Task: estimate the PBEsol+D3(BJ)-ATM result for LiRh2In in Fm-3m (remark: without LO-TO splitting).
Answer: highest Γ-point phonon frequency 405 cm^-1

Q: What does PBEsol give for PbZnSSe in P3m1 (remark: without LO-TO splitting)?
A: The highest Γ-point phonon frequency is 318 cm^-1.

Task: estimate the r2SCAN result for Ce2Ru2Zn in Immm (using the La2Ru2Zn cell parameters) (remark: without LO-TO splitting).
Answer: highest Γ-point phonon frequency 218 cm^-1

Q: What does PET-OMat-S (machine-learned potential) give for SrAg2PbS4 in I-42m (remark: without LO-TO splitting)?
A: The highest Γ-point phonon frequency is 286 cm^-1.

Task: estimate the HSE06 result for Ca2AuBi in Fm-3m ((001)-plane biaxial strain: -0.75%) (remark: without LO-TO splitting).
Answer: highest Γ-point phonon frequency 176 cm^-1

Task: estimate the PET-MAD-S 1.6 (machine-learned potential) result for In3Ga2P5 in Imm2 (remark: without LO-TO splitting).
Answer: highest Γ-point phonon frequency 363 cm^-1

Task: estimate the HSE06 result for Li2TlPO4 in I-42m (remark: without LO-TO splitting).
Answer: highest Γ-point phonon frequency 994 cm^-1

Task: estimate the rVV10 result for La2SeF2Cl2 in R-3m (-1.2% [1-100] uniaxial strain) (remark: without LO-TO splitting).
Answer: highest Γ-point phonon frequency 323 cm^-1

Task: estimate the PBEsol result for CrMo in Fd-3m (remark: without LO-TO splitting).
Answer: highest Γ-point phonon frequency 249 cm^-1

Q: What does PET-OMAD-S (machine-learned potential) give for B5N3PAs in Imm2 (+2.25% shear strain between [001] and [100]) (remark: without LO-TO splitting)?
A: The highest Γ-point phonon frequency is 1009 cm^-1.

Q: What does HSE06 give for Sc2Cu2S2TeSe in Cm (remark: without LO-TO splitting)?
A: The highest Γ-point phonon frequency is 318 cm^-1.

Task: estimate the r2SCAN result for Ag3SeF2 in Immm (remark: without LO-TO splitting).
Answer: highest Γ-point phonon frequency 244 cm^-1

Task: estimate the PBEsol result for ScAgCd2 in Fm-3m (remark: without LO-TO splitting).
Answer: highest Γ-point phonon frequency 215 cm^-1

Task: estimate the r2SCAN result for Co2STe in P-4m2 (remark: without LO-TO splitting).
Answer: highest Γ-point phonon frequency 486 cm^-1

Task: estimate the HSE12s result for SnGe in P3m1 (at a pressure of 4.5 GPa) (remark: without LO-TO splitting).
Answer: highest Γ-point phonon frequency 267 cm^-1

Q: What does PET-MAD-S 1.6 (machine-learned potential) give for Ga2InAsSb2 in Imm2 (+1.5% uniaxial strain along [001]) (remark: without LO-TO splitting)?
A: The highest Γ-point phonon frequency is 230 cm^-1.

Q: What does PBEsol give for RbYSTe in R3m (remark: without LO-TO splitting)?
A: The highest Γ-point phonon frequency is 234 cm^-1.

Q: What does PBEsol give for RhPt5 in Cmmm (remark: without LO-TO splitting)?
A: The highest Γ-point phonon frequency is 206 cm^-1.

Q: What does PBEsol give for Ba4SeTe3 in Cmmm (remark: without LO-TO splitting)?
A: The highest Γ-point phonon frequency is 122 cm^-1.

Task: estimate the r2SCAN result for Ag4Pd4Ge in I4/mmm (remark: without LO-TO splitting).
Answer: highest Γ-point phonon frequency 187 cm^-1

Task: estimate the r2SCAN result for Mg2BiSbO6 in R-3 (remark: without LO-TO splitting).
Answer: highest Γ-point phonon frequency 664 cm^-1

Task: estimate the HSE06 result for CsAuS3 in C2/c (remark: without LO-TO splitting).
Answer: highest Γ-point phonon frequency 471 cm^-1

Task: estimate the r2SCAN result for In3AlSb4 in Pm (remark: without LO-TO splitting).
Answer: highest Γ-point phonon frequency 298 cm^-1

Task: estimate the MACE-MPA-0 (machine-learned potential) result for Sr2CrNbO6 in C2/m (at a pressure of 2 GPa) (remark: not the ground state; without LO-TO splitting).
Answer: highest Γ-point phonon frequency 803 cm^-1

Measurements on ZnTe (F-43m) at ambient pressure find a highest zone-centre phonon of 176.8 cm⁻¹ (inelastic neutron scattering at room temperature).
Q: What does HSE06 give for ZnTe (zinc telluride) in P6_3mc (at a pressure of 2 GPa) (remark: without LO-TO splitting)?
A: The highest Γ-point phonon frequency is 210 cm^-1.

Q: What does optB88-vdW give for NiPt3Al8 in Pm-3m (remark: without LO-TO splitting)?
A: The highest Γ-point phonon frequency is 333 cm^-1.

Task: estimate the EAM (force field) result for PtPd6Ag in Fm-3m (remark: without LO-TO splitting).
Answer: highest Γ-point phonon frequency 223 cm^-1

Q: What does PBEsol give for Ba3P2O2Te6 in P-3m1 (remark: without LO-TO splitting)?
A: The highest Γ-point phonon frequency is 1040 cm^-1.

Q: What does PBEsol give for WMnMoAl in F-43m (remark: without LO-TO splitting)?
A: The highest Γ-point phonon frequency is 332 cm^-1.

Q: What does HSE06 give for Hf2RhPt3 in P4mm (remark: without LO-TO splitting)?
A: The highest Γ-point phonon frequency is 183 cm^-1.

Task: estimate the PBEsol result for HfTi2O6 in Cm (remark: without LO-TO splitting).
Answer: highest Γ-point phonon frequency 787 cm^-1

Task: estimate the PBEsol result for NbCu in P6_3/mmc (remark: without LO-TO splitting).
Answer: highest Γ-point phonon frequency 335 cm^-1